Calculations on ordered Hg₀.₄Zn₀.₆S₀.₈Se₀.₂ in No. 119 with DFT (PBEsol) yield a bulk modulus of 68 GPa.

With MACE-MPA-0 (machine-learned potential), we obtain for As2 Co1 Re1 in No. 194 a volume of 14.9 Å³ per atom.

With CAM-B3LYP, we obtain for HfSn2S4Se2 in Cm a calculated smallest direct gap of 4.602 eV.

Calculations on Fe12 Mn3 Ni1 in No. 221 with DFT (PBEsol) yield a bulk modulus of 222 GPa.

Calculations on WN (tungsten mononitride) in No. 62 with DFT (r2SCAN) yield a bulk modulus of 372 GPa. When WN (P-6m2) is measured, the bulk modulus is 383 GPa.

With HSE12, we obtain for MgTiAg4 in Cmmm a volume of 17.2 Å³ per atom.

With DFT (r2SCAN), we obtain for Cu1 K1 Se1 in No. 129 (remark: doubtful) a hole mass (harmonic mean over directions) of 0.504 m_e.

With r2SCAN+D3(BJ), we obtain for Se5 Ta1 in No. 63 (-1% isotropic strain within the (100) plane) a lattice constant a of 3.532 Å, a lattice constant b of 13.31 Å, a lattice constant c of 12.42 Å, a density of 6.551 g/cm³, a mean distance to the nearest neighbour of 2.521 Å and a shortest distance from Ta to its first shell of neighbours of 2.607 Å.